First-principles data

Formula & Symmetry & System & Functional & Remark & Result & observed \\
\hline
AgSbCl4 & No. 12 & +3% biaxial strain in the (100) plane, other dimensions held & PBE+D3(BJ) & - & strain energy 5.964 meV/atom; mean in-plane normal stress in the tension-positive convention 1.266 GPa & - \\
Cd3ZnS4 & Pm & -0.5% biaxial strain in the (001) plane & PBE & - & CBM effective mass 0.14 mₑ & - \\
Ti3BaO6 & No. 155 & - & PBEsol & - & volume per atom 12 Å3/atom & - \\
Al2ScLaO6 & No. 44 & - & revTPSS & - & calculated Eg 3.7 eV & - \\
GaB5N4P2 & No. 8 & at 0.5 GPa & PBE+D3(BJ) & - & a 14.66 Å; lattice parameter b 2.805 Å; unit cell dimension c 8.881 Å; ρ 2.768 g cm⁻³; average nearest-neighbor distance 1.571 Å; shortest Ga–neighbor distance in the first coordination shell 1.818 Å & - \\
GaInSc2O6 & No. 187 & - & SevenNet-0 (machine-learned potential) & - & volume per atom 12 Å3/atom & - \\
SnCoAg2O4 & No. 12 & spins alternating (010) planes & PBE & - & ρ 6.825 g cm⁻³; average nearest-neighbor distance 2.099 Å & - \\
Sn2MgCa & No. 123 & on the lattice of CaZnSn2 & LAK & - & electronic DOS in a window of about ±0.2 eV centered on the Fermi energy 0.399 states/eV per atom & - \\
cubic CsPbF3 & Pm-3m & - & PET-MAD-S 1.6 (machine-learned potential) & - & bulk modulus B 43 GPa & - \\
NbTaN2 & P-6m2 & - & WC & - & electronic DOS in a window of about ±0.2 eV centered on the Fermi energy 0.081 states/eV per atom & - \\
bismuth tellurium chloride & No. 186 & - & HSE06@PBE & - & calculated Eg 1.7 eV & band gap = 0.7 eV (polar hexagonal layered, optical spectroscopy) \\
InTi3N4 & No. 221 & on the lattice of Hf3InN4 & MACE-MPA-0 (machine-learned potential) & - & Voigt–Reuss–Hill shear modulus 74.49 GPa; Hill Young's modulus EH 187.2 GPa; elastic tensor component C11 187.3 GPa; elastic tensor component C12 98.77 GPa; elastic tensor component C44 105.5 GPa; VRH Poisson's ratio 0.257 & - \\
Mg3ZnO4 & P4/mmm & - & PBEsol & - & ΔE relative to Cmmm 0.48 meV/atom & - \\
Sn3GeO8 & No. 12 & -4.5% uniaxial strain along [100] & rigid-ion Morse (force field) & - & strain energy 14.70 meV/atom; uniaxial tensile stress (negative in compression) -9.073 GPa & - \\
GeSi3 & No. 5 & -4.5% biaxial strain in the (001) plane & MACE-MPA-0 (machine-learned potential) & - & volume per atom 21 Å3/atom & - \\
fluorite-type nickel disilicide & - & -1.5% biaxial strain in the (111) plane & PBE & - & a 5.414 Å; ρ 4.811 g cm⁻³; average nearest-neighbor distance 2.337 Å; shortest Ni–neighbor distance in the first coordination shell 2.337 Å; longest Ni–X distance (X = first-shell neighbor) 2.365 Å; lattice strain Δd/d0 of the (111) planes 1.311 % & unstrained NiSi2 (cubic, Fm-3m): a = 5.406 Å, density = 4.803 g/cm³ \\
PtSnZr2Se8 & - & 2D sheet, on the lattice of Zr2SnPtS8 & HSE06 & - & calculated min. direct gap 0.766 eV & - \\
Mo2Ta2SSe7 & No. 156 & - & PBE & - & electronic DOS in a window of about ±0.4 eV centered on the Fermi energy 0.351 states/eV per atom & - \\
ReMoS4 & No. 187 & at 1 GPa & PBE+D3(BJ) & - & a 3.124 Å; unit cell dimension c 11.81 Å; ρ 6.824 g cm⁻³; average nearest-neighbor distance 2.395 Å; shortest Mo–neighbor distance in the first coordination shell 2.395 Å; longest Mo–X distance (X = first-shell neighbor) 2.395 Å & - \\
NbZr2HfN4 & No. 65 & - & PBE & - & calculated Eg 0.0 eV & - \\
Sn4ZrHfS12 & - & 2D sheet, +2% uniaxial strain along a shortest lattice vector & PBE0@PBE & - & calculated min. direct gap 2.763 eV & - \\
CuPt-ordered GaInP2 & No. 160 & -1.5% biaxial strain in the (0001) plane & GFN1-xTB (tight binding) & - & strain energy 4.691 meV/atom; mean in-plane normal stress in the tension-positive convention -2.132 GPa & - \\
Ru6NbAl & No. 123 & - & r²SCAN & - & volume per atom 14 Å3/atom & - \\
GeSi2N4 & No. 6 & - & GFN1-xTB (tight binding) & doubtful & CBM effective mass 1.31 mₑ & - \\